hybrid DFT (HSE06) run on GaCdAsTe (No. 160) (remark: without LO-TO splitting) finished: ω_max(Γ) = 225 1/cm
DFT-PBEsol run on VYS₄ (No. 141) (remark: without LO-TO splitting) finished: ω_max(Γ) = 515 1/cm
PET-OMAD-S (machine-learned potential) run on SnPb₃MgS₅ (No. 160), -1.2% [0001] uniaxial strain (remark: without LO-TO splitting) finished: ω_max(Γ) = 280 1/cm
HSE12s run on InAgSr (No. 44), (001) biaxial strain, ε = -2.25% (remark: without LO-TO splitting) finished: ω_max(Γ) = 139 1/cm
DFT (r2SCAN) run on Ca₂BaP₂ (No. 164) (remark: without LO-TO splitting) finished: ω_max(Γ) = 248 1/cm
DFT-PBEsol run on Li2SrSiO4 (I-42m) (remark: without LO-TO splitting) finished: ω_max(Γ) = 857 1/cm
SevenNet-l3i5 (machine-learned potential) run on CuYOS (No. 166) (remark: without LO-TO splitting) finished: ω_max(Γ) = 439 1/cm
PET-OMAD-S (machine-learned potential) run on Nb₄CN (No. 119) (remark: without LO-TO splitting) finished: ω_max(Γ) = 664 1/cm
DFT-PBEsol run on CsNaMoCl6 (P312) (remark: without LO-TO splitting) finished: ω_max(Γ) = 326 1/cm
DFT (LDA) run on 2H-WSe2 (P63/mmc) (remark: without LO-TO splitting) finished: ω_max(Γ) = 310 1/cm; vs experiment: highest zone-centre phonon 310 cm⁻¹ (resonant Raman scattering)
DFT-PBEsol run on cobalt monoboride (No. 63), under +1.12% shear between [010] and [100] (remark: without LO-TO splitting) finished: ω_max(Γ) = 698 1/cm
rVV10 run on MoTaSe₃Te (No. 156) (remark: without LO-TO splitting) finished: ω_max(Γ) = 290 1/cm
HSE03 run on NiRu₂Ti (No. 123) (remark: without LO-TO splitting) finished: ω_max(Γ) = 254 1/cm
hybrid DFT (HSE06) run on CoNi2Cu (P4/mmm) (remark: doubtful: the run may have ended in a false, metastable or unconverged electronic or spin state; without LO-TO splitting) finished: ω_max(Γ) = 349 1/cm
SG4 run on BaGeF₄ (No. 38) (remark: without LO-TO splitting) finished: ω_max(Γ) = 385 1/cm
DFT (r2SCAN) run on copper nitride (No. 221) (remark: without LO-TO splitting) finished: ω_max(Γ) = 668 1/cm; vs experiment: Cu3N (cubic anti-ReO3, Pm-3m): highest zone-centre phonon 629.1 cm⁻¹ (film, FTIR reflectivity and transmissivity)
DFT-PBEsol run on Al₅InP₃N₃ (No. 156) (remark: without LO-TO splitting) finished: ω_max(Γ) = 707 1/cm
DFT (r2SCAN) run on Ba4Pt2ZnCuSb4 (Imm2), -2% uniaxial strain along [001] (remark: without LO-TO splitting) finished: ω_max(Γ) = 192 1/cm
DFT (r2SCAN) run on Pb₂PtCaO₆ (No. 65), under 2.5 GPa (remark: without LO-TO splitting) finished: ω_max(Γ) = 630 1/cm
MACE-MPA-0+D3(BJ) (machine-learned potential) run on In2TeS4 (C2/m), -0.75% biaxial strain in the (001) plane (remark: without LO-TO splitting) finished: ω_max(Γ) = 337 1/cm
PET-OMAD-S (machine-learned potential) run on NiZr₃O (No. 63), (010) biaxial strain, ε = -0.75% (remark: without LO-TO splitting) finished: ω_max(Γ) = 451 1/cm
DFT-PBEsol run on wurtzite zinc telluride (No. 186), under +2.25% shear between [11̄00] and [112̄0] (remark: without LO-TO splitting) finished: ω_max(Γ) = 184 1/cm; vs experiment: unstrained ZnTe (zinc blende, F-43m): highest zone-centre phonon 177 cm⁻¹ (single crystal, 300 K, off-resonance Raman)
DFT-PBEsol run on NbTaSn₂O₇ (No. 8), +1% [001] uniaxial strain (remark: without LO-TO splitting) finished: ω_max(Γ) = 813 1/cm
PBE0+SOC run on SnCsO₆I (No. 149) (remark: without LO-TO splitting) finished: ω_max(Γ) = 713 1/cm